Simulation summary

With GGA-PBE, we obtain for the tin silicide SnSi2 (space group P3m1) a cell volume per atom of 25.3 Å^3/atom.
Calculations on NbWS2Te2 (space group P3m1) (-1.5% uniaxial strain along [11-20]) with PBE+D3(BJ) yield a cell volume per atom of 21.1 Å^3/atom.
With DFT-LDA, we obtain for C3Si3Sn2 (space group Cm) (under uniaxial strain of +0.75% in the [001] direction) a cell volume per atom of 14.7 Å^3/atom.
With DFT-LDA, we obtain for the titanium niobium nitride TiNbN2 (space group P4/mmm) ((110) biaxial strain, ε = +0.8%) a cell volume per atom of 9.9 Å^3/atom.
Calculations on CoPt2NiSi2 (space group R3m) (at 20 GPa) with SevenNet-0 (machine-learned potential) (remark: doubtful: it relaxed to a cell whose proportions differ from the given one's by over 8%) yield a cell volume per atom of 12.7 Å^3/atom.
With DFT-LDA, we obtain for AuSn2 intermetallic (space group Fm-3m) a cell volume per atom of 24.3 Å^3/atom. In experiments on AuSn2 (Pbca), the volume is 23.88 Å³/atom (diffraction).
Calculations on SnTiO3 (space group Amm2) (at 10 GPa) with PET-OMAD-S (machine-learned potential) yield a cell volume per atom of 11.5 Å^3/atom.
With PET-OMat-S (machine-learned potential), we obtain for zircon-type scandium phosphate a cell volume per atom of 10.8 Å^3/atom. Experiment gives ScPO4 (I41/amd) a volume of 10.43 Å³/atom (diffraction).
Calculations on ordered Ge0.5Sn0.5O2 (space group Cmmm) with PBEsol+U yield a cell volume per atom of 11.1 Å^3/atom.
Calculations on AgAl intermetallic (space group R-3m) with GGA-PBEsol yield a cell volume per atom of 16.2 Å^3/atom.
With GGA-PBE, we obtain for lithium niobate (LiNbO3) (space group Pm-3m) a cell volume per atom of 12.4 Å^3/atom. Experimentally, LiNbO3 (R3c) has a volume of 10.62 Å³/atom (293 K, diffraction).
Calculations on HgSbSe2 (space group R-3m) with GGA-PBE yield a cell volume per atom of 26.6 Å^3/atom.